{"compound": "AlGaZnTe4", "space_group": "I-4", "method": "r2SCAN+rVV10", "computed band gap [eV]": 1.19}
{"compound": "KLuHgF6", "space_group": "P-6", "method": "HSE06", "computed band gap [eV]": 5.26}
{"compound": "VBaHO2", "space_group": "P4/mmm", "method": "r²SCAN", "computed band gap [eV]": 0.48}
{"compound": "Rb2SiAs2", "space_group": "Ibam", "method": "HSE06", "computed band gap [eV]": 1.70}
{"compound": "Y2ScH3Te3", "space_group": "P-6m2", "method": "GW (G0W0@r2SCAN)", "computed band gap [eV]": 2.11}
{"compound": "TlK2H3S3", "space_group": "R3", "method": "r²SCAN", "computed band gap [eV]": 2.95}
{"compound": "LiNaTeO4", "space_group": "P2/c", "method": "HSE06", "computed band gap [eV]": 3.93}
{"compound": "C14 CdCu2", "method": "r²SCAN", "computed band gap [eV]": 0.00}
{"compound": "PtCo2", "space_group": "Cmcm", "method": "GGA-PBE", "computed band gap [eV]": 0.00}
{"compound": "CsNi2As2", "space_group": "C2/c", "method": "r²SCAN", "computed band gap [eV]": 0.00}
{"compound": "PdKF4", "space_group": "P21/c", "method": "r²SCAN", "computed band gap [eV]": 1.10}
{"compound": "AlMgLiAs2", "space_group": "P-4m2", "method": "HSE06", "computed band gap [eV]": 1.50}
{"compound": "spinel Sc2ZnS4", "observed": "band gap 2.1 eV (powder, 300 K, optical)", "method": "DD-r2SCANH with spin-orbit coupling", "computed band gap [eV]": 1.82}
{"compound": "ScKBr4", "space_group": "C2/c", "method": "r²SCAN", "computed band gap [eV]": 3.49}
{"compound": "Ag2Se", "space_group": "Fm-3m", "observed": "Ag2Se (P212121): band gap 0.08 eV (293 K)", "method": "HSE06", "computed band gap [eV]": 0.00}
{"compound": "MnCa2SbO6", "space_group": "P21/m", "method": "r2SCAN+U", "computed band gap [eV]": 0.97}